{"formula": "post-perovskite CaIrO3", "measured": "volume 11.34 Å³/atom (298 K, diffraction)", "xc": "BEEF-vdW", "volume [Å3/atom]": 11.8}
{"formula": "CaBi2", "sg": "Cmcm", "measured": "volume 30.82 Å³/atom (diffraction)", "xc": "BEEF-vdW", "volume [Å3/atom]": 32.6}
{"formula": "InSb2Se4Br", "sg": "C2/m, no. 12", "xc": "rVV10", "formation enthalpy [eV per atom]": -0.40}
{"formula": "terbium iron garnet (Tb3Fe5O12)", "xc": "r2SCAN+D4", "remark": "4f levels left out", "calculated band-gap energy [eV]": 1.47}
{"formula": "Heusler Ru2MnGa", "sg": "Fm-3m", "xc": "MS2", "formation enthalpy [eV per atom]": -0.39}
{"formula": "BaEr2CuO5", "sg": "Pnma", "measured": "a = 12.12, b = 5.613, c = 7.093 Å (diffraction, on the paper's own axes)", "xc": "PBEsol", "unit cell dimension a [Å]": 11.984, "b [Å]": 5.580, "c-axis lattice parameter [Å]": 7.034}
{"formula": "H3PO4", "sg": "P21/c", "measured": "volume 9.01 Å³/atom (295 K, diffraction)", "xc": "HSEsol", "volume [Å3/atom]": 10.3}
{"formula": "Na2SrGeS4", "sg": "R3c, no. 161", "measured": "volume 23.15 Å³/atom (296 K, diffraction)", "xc": "r2SCAN+D3", "volume [Å3/atom]": 22.8}